First-principles data

Crystal; Symmetry; System; Method; Remark; Result; lab value
CsAuO; #63; -; HSE06; -; theoretical band gap 2.72 eV; -
PbSbAsO6; #149; -; r2SCAN; -; formation energy -1.52 eV per atom; -
C16H4Br4N4; #2; +3.6% biaxial (100) strain at constant perpendicular cell length; vdW-DF2; -; hole mass (harmonic mean over directions) 2.179 m_e; -
ordered Pb2Bi2Se2.5Te2.5; #6; (001) plane strained biaxially by +2.4%; GFN1-xTB (tight binding); -; "energy relative to the unstrained cell 6.437 meV/atom; mean in-plane stress, positive in tension 1.527 GPa"; -
Pd2Co3Pt2Ni; #119; +1.5% biaxial (100) strain at constant perpendicular cell length; PBEsol; -; "spin polarisation near the Fermi level -66.89 %; largest spin moment on one atom 1.956 μB; energy relative to the unstrained cell 8.821 meV/atom; mean in-plane stress, positive in tension 6.948 GPa"; -
WCr2PtP; #123; -; r2SCAN+SOC; -; "density of states within about 0.4 eV of the Fermi level 0.958 states/eV per atom; largest spin moment on one atom 2.967 μB; largest orbital moment on one atom, in size 0.014 μB"; -
ordered Y2Ga0.5Sc0.5N3; #12; -; mBEEF; -; electron effective mass 0.32 electron masses; -
CrPt5; #6; [010] axis strained uniaxially by +2.4%; HSE03; -; magnetic moment 0.00 μB per atom; -
BaPtGe2; #166; -; LDA; doubtful: it includes the strain energy of another functional's geometry; formation energy -0.73 eV per atom; -
SrPbZn2O2S2; P3m1; +2.4% uniaxial strain along [11-20]; LDA; -; theoretical smallest direct gap 2.059 eV; -
SrMnAlIn2; P4/mmm; -; PET-OMat-S (machine-learned potential); not the ground state; "elastic constant C44 14.43 GPa; Poisson's ratio (Hill average) 0.271; longitudinal speed of sound in a polycrystal 4.097 km/s; transverse speed of sound in a polycrystal 2.296 km/s; elastic Debye temperature 262.7 K"; -
CrZn3; #139; antiferromagnetic order between adjacent (001) planes; r2SCAN; -; magnetic moment 0.00 μB per atom; -
NaSrSb; #194; [1-100] axis strained uniaxially by +1%; SCAN+rVV10; -; theoretical smallest direct gap 0.216 eV; -
Ti6C5S; #12; -; SevenNet-0 (machine-learned potential); -; lowest optical phonon at the zone centre (negative if imaginary) 156.5 cm⁻¹; -
C2HgN2; #122; -; r2SCAN+D3(BJ); -; hole mass (harmonic mean over directions) 2.306 m_e; -
Si2C3; #160; at 2 gigapascals; r2SCAN+rVV10; doubtful: the cell's symmetry or starting geometry may have kept it from a lower structure; volume 9.6 Å³ per atom; -
tetragonal Mo5Si3; I4/mcm; +0.75% uniaxial strain along [110]; PBEsol; -; "density of states within about 0.4 eV of the Fermi level 0.652 states/eV per atom; energy relative to the unstrained cell 0.874 meV/atom; uniaxial stress, positive in tension 2.757 GPa"; -
CoCu11; #12; (010) plane strained biaxially by +3%; r2SCAN; -; theoretical band gap 0.00 eV; -
TlSe-type InGaSe2; I4/mcm; +3.6% biaxial strain in the (001) plane, other dimensions held; PBEsol; -; "energy relative to the unstrained cell 12.27 meV/atom; mean in-plane stress, positive in tension 2.015 GPa"; -
RhSi; #12; -; LDA; -; theoretical band gap 0.00 eV; -
Tl2MnSnTe4; #121; -; MACE-MPA-0 (machine-learned potential); -; volume 34.3 Å³ per atom; volume 31.72 Å³/atom (175 K, diffraction)
PBr5; #129; -; rev-vdW-DF2; -; formation energy -0.41 eV per atom; PBr5 (Pbcm): formation enthalpy -269.9 kJ/mol (298.15 K)
Mo3S4; R-3; -; r2SCAN; -; "lattice constant a 9.240 Å; lattice constant c 10.96 Å; density 5.116 g/cm³; mean distance to the nearest neighbour 2.421 Å; shortest distance from S to its first shell of neighbours 2.416 Å; longest distance from S to its first shell of neighbours 2.451 Å"; a = 9.2, c = 10.88 Å (α), density 5.2 g/cm³ (X-ray density from lattice parameters)
Hg3Cu7; #12; [001] axis strained uniaxially by +1.5%; r2SCAN; -; "density of states within about 0.2 eV of the Fermi level 0.264 states/eV per atom; uniaxial stress, positive in tension 1.127 GPa"; -
TaNbN2; Cm; at 12 GPa; r2SCAN; -; volume 12.5 Å³ per atom; -
Cr5Ir; #123; -; PBEsol+DMFT; -; "largest lasting moment of a d shell in the paramagnet 0.985 μB; largest instantaneous moment of a d shell 2.304 μB; mass enhancement of the quasiparticles 1.681"; -
AgGaSnSe4; #74; -; PBEsol; -; "shear modulus (Hill average) 17.65 GPa; Young's modulus (Hill average) 48.52 GPa; Poisson's ratio (Hill average) 0.374; longitudinal speed of sound in a polycrystal 3.807 km/s; transverse speed of sound in a polycrystal 1.706 km/s; elastic Debye temperature 198.8 K"; -
InFeIr2; Fm-3m; -; MACE-MPA-0 (machine-learned potential); -; volume 15.6 Å³ per atom; -
Mn; #223; -; SevenNet-l3i5 (machine-learned potential); -; volume 11.1 Å³ per atom; Mn (I-43m): volume 12.20 Å³/atom (diffraction)
Li4Au3Sb; #139; -; PBEsol; -; volume 15.6 Å³ per atom; -
CdCuZn2Se4; I-42m; -; r2SCAN; -; volume 23.5 Å³ per atom; -
Zn2GaMg; #51; -; LDA; -; theoretical band gap 0.00 eV; -